Computed values

| crystal | space group | system | functional | remark | result | observed |
|---|---|---|---|---|---|---|
| Sr₄GeSI₂ | P2/m, No. 10 | - | TM | - | formation energy -1.53 eV per atom | - |
| cubic antiperovskite Ca3GeO | Pm-3m | +0.75% uniaxial strain along [001] | r2SCAN | - | calculated minimum direct band gap 0.201 eV | unstrained Ca3GeO (Imma): band gap = 0.8 eV (powder, diffuse reflectance) |
| TiZr₂TaN₂ | Amm2, No. 38 | - | SevenNet-0 (machine-learned potential) | without LO-TO splitting | highest Γ-point phonon frequency 525 cm⁻¹ | - |
| BeZn4Se3Te2 | Imm2 | -1% uniaxial strain along [010] | PBEsol | - | calculated minimum direct band gap 1.243 eV | - |
| marcasite FeS2 | Pnnm | - | r2SCAN | - | average volume per atom 13.5 Å³ per atom | volume = 13.61 Å³/atom (diffraction) |
| Hf₆CNO | P312, No. 149 | - | vdW-DF-cx | - | density of electronic states g(E) within roughly 0.2 eV on either side of the Fermi level 0.663 states/eV per atom | - |
| NiCo₃Cr | Cm, No. 8 | - | mBEEF | doubtful: it includes the strain energy of another functional's geometry | enthalpy of mixing ΔH_mix from the I4/m end members CrCo₄ and CrNi₄ 82.36 meV per atom | - |
| GeZr3C3Sn | Amm2 | - | PET-MAD-S 1.6 (machine-learned potential) | - | formation energy 0.17 eV per atom | - |
| TlSrCsCl₆ | P312, No. 149 | - | HSE06+BSE | - | binding energy Eb of the lowest-energy direct exciton 2.055 eV; energy of the first bright exciton 2.298 eV | - |
| In₂S₃ | Fddd, No. 70 | - | PBEsol | - | calculated minimum direct band gap 1.059 eV | In2S3 (β, I41/amd): smallest direct gap = 2.0 eV (300 K, optical) |
| Pb2Si3C4Ge | R3m | at 6 GPa | PBEsol | - | average volume per atom 14.6 Å³ per atom | - |
| Lu₂TeS | R3m, No. 160 | - | PET-MAD-S 1.6 (machine-learned potential) | - | C44 68.09 GPa; isotropic Poisson ratio (VRH) 0.246; aggregate compressional wave velocity VP 4.062 km s⁻¹; S-wave velocity of the polycrystalline material 2.358 km s⁻¹; θD from elastic constants 273.5 K | - |